First-principles data

With PET-OMat-S (machine-learned potential), we obtain for FH4N (P63mc) (-1% biaxial strain in the (0001) plane) a volume of 10 Å³ per atom. Experimentally, unstrained FH4N (P63mc) has a volume of 10.17 Å³/atom (diffraction).

Calculations on NbWO5 (I4mm) (at 3 GPa) with DFT (PBEsol) yield a volume of 18 Å³ per atom.